DFT results

With r²SCAN0, we obtain for zinc-blende InP (-2% biaxial strain in the (110) plane) a calculated smallest direct gap of 2.491 eV, an energy relative to the unstrained cell of 9.826 meV/atom and a mean in-plane stress, positive in tension of -3.046 GPa. As measured, unstrained InP (cubic (-43m), F-43m) has a band gap of 1.35 eV.
With HSE, we obtain for ordered CaSe0.25Te0.75 (space group Cmmm, No. 65) a calculated band gap of 2.3 eV.
With GGA-PBEsol, we obtain for RhZnSn (space group F-43m) a bulk modulus of 123 GPa.
Calculations on ordered PbSi0.5Ge1.5 (space group Cm, No. 8) (on the lattice of Sn2SiGe3) with r²SCAN (remark: without LO-TO splitting) yield a highest zone-center phonon frequency of 397 cm⁻¹.
With HSE, we obtain for PbSn4Te5 (space group R-3m, No. 166) a calculated smallest direct gap of 0.419 eV.
Calculations on YBi3O4Se2 (space group Amm2, No. 38) with revTPSS (remark: doubtful) yield a mean electron effective mass of 0.33 electron masses.
With GGA-PBEsol, we obtain for HgPbZn3S3Te2 (space group Cm, No. 8) a lowest optical phonon at the zone centre (negative if imaginary) of 15.85 cm⁻¹.
Calculations on NaLuS2 (space group R-3m, No. 166) with PET-OMat-S (machine-learned potential) yield a volume of 22 Å³ per atom. Experiment gives NaLuS2 (R-3m) a volume of 21.49 Å³/atom (293 K, diffraction).
Calculations on ZrPt2 (space group I4/mmm, No. 139) with r²SCAN yield a formation energy of -1.1 eV per atom.
With r²SCAN+D3(BJ), we obtain for CsRbBr2F2 (space group I4mm, No. 107) a lowest optical phonon at the zone centre (negative if imaginary) of 35.10 cm⁻¹, a mean electronic relative permittivity of 2.751, a long-wavelength refractive index (mean over directions) of 1.659 and a birefringence (extraordinary less ordinary index) of 0.401.
With r²SCAN, we obtain for ScAl4P5 (space group I-4, No. 82) a volume of 22 Å³ per atom.
With DFT-LDA, we obtain for In5Sb3Te3 (space group Pmm2) a volume of 35 Å³ per atom.
Calculations on tetradymite (Bi2Te2S) (space group R-3m) (-1% uniaxial strain along [11-20]) with rVV10 (remark: without LO-TO splitting) yield a highest zone-center phonon frequency of 185 cm⁻¹.
With GGA-PBEsol, we obtain for Ba2CuO2F (space group R-3m) (+2% biaxial strain in the (0001) plane, other dimensions held) a lowest optical phonon at the zone centre (negative if imaginary) of 42.50 cm⁻¹, a mean electronic relative permittivity of 3.660, a long-wavelength refractive index (mean over directions) of 1.913 and a birefringence (extraordinary less ordinary index) of -0.134.
Calculations on hcp Fe (space group P63/mmc, No. 194) with r²SCAN (remark: doubtful: two programs disagree under PBEsol) yield a shear modulus (Hill average) of 198.0 GPa, a Young's modulus (Hill average) of 492.6 GPa, an elastic constant C11 of 588.1 GPa, an elastic constant C33 of 659.4 GPa, a Poisson's ratio (Hill average) of 0.244 and a longitudinal speed of sound in a polycrystal of 7.889 km/s. In experiments on Fe (Im-3m), the shear modulus is 81.4 GPa (polycrystal, 293 K, soft), the Poisson's ratio is 0.28 (welded) and the longitudinal speed of sound is 5950 m/s (298 K, electrolytic iron). In experiments on Fe (α, bcc, Im-3m), the Young's modulus is 207 GPa (298 K).
With DD-RSH-CAM, we obtain for Ga3Al2As2Sb3 (space group R3m, No. 160) a calculated band gap of 0.9 eV.